Calculated properties

With PBE+D3(BJ), we obtain for ordered InSe₀.₅S₀.₅ (space group P2/m, no. 10) a volume of 24.5 Å³ per atom.
With DFT (PBEsol), we obtain for Ge3Sn (space group P3m1) a lowest optical phonon at the zone centre (negative if imaginary) of 40.69 cm⁻¹.
Calculations on ordered CdS₀.₇₅Se₀.₂₅ (space group Pm, no. 6) with DFT (PBEsol) yield a lowest optical phonon at the zone centre (negative if imaginary) of 35.64 cm⁻¹.
With DFT (PBEsol), we obtain for InGaAlP₃ (space group Cm, no. 8) a density of 3.858 g/cm³, a mean distance to the nearest neighbour of 2.386 Å, a lattice constant a of 13.11 Å, a lattice constant b of 3.948 Å, a lattice constant c of 5.599 Å and a β of the conventional cell of 115.3 °.
Calculations on a 2D sheet of InI (under an in-plane biaxial strain of +1.6%) with DFT (PBE) yield a calculated band gap of 2.03 eV.
Calculations on Cu₆Ir₃Pt (space group P-6m2, no. 187) ((0001)-plane biaxial strain: -2.4%) with PET-OMAD-S (machine-learned potential) yield a volume of 12.5 Å³ per atom.
Calculations on MoSnS4 (space group P-3m1) with rev-vdW-DF2 yield an energy of formation of -0.54 eV per atom.
Calculations on CsBiRe₂O₈ (space group P-3m1, no. 164) ((0001)-plane biaxial strain: +3%) with DFT (PBEsol) yield a density of states within about 0.4 eV of the Fermi level of 0.507 states/eV per atom, an energy relative to the unstrained cell of 5.322 meV/atom and a mean in-plane stress, positive in tension of 1.391 GPa.
With DFT (PBE), we obtain for ordered Ga₀.₅Al₀.₅P (space group P3m1, no. 156) a lattice constant a of 3.882 Å, a lattice constant c of 6.385 Å, a density of 3.162 g/cm³, a mean distance to the nearest neighbour of 2.380 Å, a shortest distance from P to its first shell of neighbours of 2.376 Å and a longest distance from P to its first shell of neighbours of 2.393 Å.
With DFT-LDA, we obtain for orthorhombic SiSe2 (space group Ibam) a volume of 26.3 Å³ per atom. When it is measured, the volume is 28.28 Å³/atom (diffraction).
With r2SCAN+D3(BJ)-ATM, we obtain for ordered W₀.₅Mo₀.₅Se₂ (space group P-6m2, no. 187) (remark: without LO-TO splitting) a top optical phonon of 355 cm⁻¹.
Calculations on alpha-CdSO₄ with SCAN yield a calculated smallest direct gap of 3.811 eV.